* FeB-type MnB [Pnma], -1% biaxial strain in the (100) plane: r²SCAN cell length a 5.527 Å, b 2.927 Å, lattice constant c 4.066 Å, density ρ 6.638 g cm⁻³, mean nearest-neighbour distance 1.967 Å, min. Mn–1NN distance 2.148 Å; vs lab value: MnB (Pnma): a = 5.58, b = 2.98, c = 4.15 Å (room-temperature XRD, on the paper's own axes); unstrained MnB (Pnma): density 6.2 g/cm³ (288 K)
* θ-manganese mononitride, -3% axial strain in the [110] direction: r2SCAN+rVV10 net magnetic moment μ 0.00 μB per atom
* TiTeSe2S2 [P-1], (100)-plane biaxial strain: +3.6%: HSE06+D3(BJ) calculated direct band gap 0.593 eV, strain energy 16.38 meV per atom, mean biaxial stress (tension positive) 2.983 GPa
* Y3Ag2In [P4/mmm]: HSE06 calculated band gap 0.00 eV
* BaAgGe [P-6m2]: r²SCAN density ρ 6.086 g cm⁻³, mean nearest-neighbour distance 2.930 Å, cell length a 4.508 Å, lattice constant c 4.926 Å, ⟨d_NN⟩ (Ag site, 3-fold coordination) 2.603 Å
* Ti2S3 [C2/m]: PBEsol density of states within about 0.2 eV of the Fermi energy 0.561 states/eV per atom
* La3YO6 [P3m1]: LAK (remark: doubtful: it includes the strain energy of another functional's geometry) formation enthalpy -3.79 eV atom⁻¹
* BaSc2Mg [Fm-3m]: PBEsol formation enthalpy 0.32 eV atom⁻¹
* Zn3Se2O [Cmc21]: r²SCAN directionally averaged lattice thermal conductivity κ_L at 300 K 8.684 W m⁻¹ K⁻¹, orientation-averaged phonon thermal conductivity at 300 K for isotopically pure material 9.023 W m⁻¹ K⁻¹
* Al4Se3STe2 [C2]: PET-MAD-S 1.6 (machine-learned potential) (remark: doubtful: this method may have relaxed the cell to another structure than the given one) lowest optical-branch frequency at the BZ center (negative for an imaginary mode) -28.18 cm^-1
* Mg2Y3Sn [P-3m1]: PBEsol (remark: without LO-TO splitting) maximum zone-center phonon frequency (no LO-TO splitting) 235 cm^-1
* CdZn2Te3 [Cc], (001)-plane biaxial strain: -0.75%: PBEsol (remark: doubtful) one-third of the trace of the high-frequency dielectric tensor 9.068, zero-frequency electronic refractive index (directional average) 3.011